DFT results

With PBE+U, we obtain for V2SnO5 (space group Cmc21) a total magnetic moment per atom of 0.0 μ_B/atom. With HSE06@PBE, we obtain for hexagonal WMoTe4 (space group P-6m2) a computed direct gap E_g,dir of 1.355 eV. With PBE, we obtain for Ni (nickel) (remark: doubtful) a compression modulus of 197 GPa. Experimentally, Ni (Fm-3m) has a bulk modulus of 177 GPa (polycrystal, 293 K, soft). With PBEsol, we obtain for SnSi4CGe4 (space group Cm) (+1.6% biaxial strain in the (001) plane, other dimensions held) a DOS within ~0.2 eV of E_F of 0.082 states/eV per atom, a ΔE vs. the undeformed cell of 5.973 meV per atom and an average in-plane stress (tensile positive) of 3.018 GPa. With LDA, we obtain for trigonal SnHg2SeTe2 (space group P-3m1) a DOS within ~0.2 eV of E_F of 0.265 states/eV per atom. Calculations on P4S3Se3 (space group Cm) (-1.2% biaxial strain in the (001) plane) with PBE+D3(BJ) yield a cell parameter a of 12.64 Å, a lattice parameter b of 3.439 Å, a c-axis length of 8.972 Å, a calculated density of 3.893 g/cc, an average distance from each atom to its closest neighbor of 2.303 Å and a smallest first-neighbour distance of selenium of 2.323 Å. With r2SCAN, we obtain for orthorhombic Au3Cu3Sn2 (space group Amm2) (uniaxial strain ∥ [010]: -3%) a DOS within ~0.2 eV of E_F of 0.256 states/eV per atom, a ΔE vs. the undeformed cell of 2.030 meV per atom and a uniaxial stress (tension positive) of -1.283 GPa. Calculations on Ag2CuSn (space group P3m1) (at 2.5 GPa) with WC yield a DOS within ~0.2 eV of E_F of 0.344 states/eV per atom. With GFN1-xTB (tight binding), we obtain for Ru (ruthenium metal) (under 6 GPa) a cell volume per atom of 14 Å³ per atom. In experiments on Ru (P63/mmc) at ambient pressure, the volume is 13.57 Å³/atom (diffraction). Calculations on monoclinic MgSnO2 (space group P2_1/m) (ε = +1% along [010], all other strain components zero) with PBEsol yield an average electron effective mass of 0.66 m₀. Calculations on trigonal PtNiSi (space group P3m1) with PBE yield a cell parameter a of 3.897 Å, a c-axis length of 6.272 Å, a calculated density of 11.35 g/cc and an average distance from each atom to its closest neighbor of 2.342 Å. With PBEsol, we obtain for lithium niobite (LiNbO2) (uniaxial strain ∥ [0001]: -3.6%) a cell volume per atom of 9 Å³ per atom. Measurements on unstrained LiNbO2 (P63/mmc) find a volume of 9.66 Å³/atom (diffraction). With r2SCAN, we obtain for tetragonal strontium titanium oxide (space group I4/mcm) (under +1.5% shear between [110] and [001]) a computed bandgap of 2.5 eV. As measured, unstrained SrTiO3 (I4/mcm) has a band gap of 3.2 eV (single crystal, 4.2 K, spectroscopic ellipsometry). With r2SCAN, we obtain for rhombohedral Ta2MoVC4 (space group R-3m) (+0.5% equibiaxial strain in (0001)) a DOS within ~0.2 eV of E_F of 0.341 states/eV per atom. Calculations on monoclinic Fe2CoPtB4 (space group Pm) with MACE-MPA-0 (machine-learned potential) yield an E_form of -0.2 eV per atom. With PBEsol, we obtain for trigonal InGa2P3 (space group P3m1) an E_form of -0.3 eV per atom. Calculations on hexagonal MgBi (space group P-6m2) (+1% equibiaxial strain in (0001)) with RPBE yield a DOS within ~0.2 eV of E_F of 0.524 states/eV per atom and a mean Fermi velocity ⟨v_F⟩ of 10.00 10⁵ m/s. Calculations on MnS2 (space group Fd-3m) with HSE06 yield a highest spin moment of any atom of 3.308 μ_B. Experiment gives MnS2 (pyrite, Pa-3) an ordered moment of 5 μB (for Mn). With PBEsol, we obtain for trigonal YSc2N3 (space group P-3m1) (uniaxial strain ∥ [0001]: -2%) a cell volume per atom of 12 Å³ per atom. With PBEsol, we obtain for body-centered cubic barium metal a C44 of 11.28 GPa, a Poisson's ratio (Hill) of 0.219, a longitudinal acoustic velocity (polycrystalline average) of 2.136 km/s, a transverse wave speed c_T in a polycrystalline solid of 1.282 km/s and an elastic-constant Debye temperature T_D of 108.8 K. Experiment gives it a C44 of 9.5 GPa (300 K, inelastic neutron scattering), a Poisson's ratio of 0.276 (bcc (A2)), a longitudinal speed of sound of 2080 m/s (bcc, 293 K), a transverse speed of sound of 1160 m/s (295 K) and a Debye temperature of 110 K (bcc). Calculations on a nanosheet of W2ReMoO8 (biaxial in-plane strain ε = +1.5%) with PBEsol yield an average distance from each atom to its closest neighbor of 2.032 Å, a z_max − z_min of the atomic positions of 2.406 Å, a smallest first-neighbour distance of oxygen of 2.026 Å and a maximum first-shell bond length around oxygen of 2.058 Å. With LDA, we obtain for trigonal TlGaSeTe (space group P-3m1) a cell volume per atom of 29 Å³ per atom. With PBE, we obtain for trigonal GaScInN3 (space group P3m1) a compression modulus of 185 GPa. With PBE, we obtain for monoclinic Fe2CoNiB4 (space group Pm) a DOS within ~0.2 eV of E_F of 0.486 states/eV per atom, a degree of spin polarisation around E_F of -61.79 % and a highest spin moment of any atom of 0.621 μ_B.